{"formula": "AgBr2Cu", "sg": "P3m1, trigonal", "case": "biaxially strained by +1.5% in the (0001) plane", "xc": "PET-OMat-S (machine-learned potential)", "mean atomic volume [A^3/atom]": 27.2}
{"formula": "Ca3GeS", "sg": "Pm-3m", "xc": "AM05", "mean atomic volume [A^3/atom]": 28.0}
{"formula": "Ge4SSnTe4", "sg": "R3m, rhombohedral", "case": "biaxially strained by -1.5% in the (11-20) plane", "xc": "rev-vdW-DF2", "mean atomic volume [A^3/atom]": 26.5}
{"formula": "WP", "sg": "P63/mmc", "case": "at 2.5 GPa, started as NiAs type", "observed": "WP (Pnma) at ambient pressure: volume 14.39 Å³/atom (diffraction)", "xc": "PBEsol", "mean atomic volume [A^3/atom]": 14.1}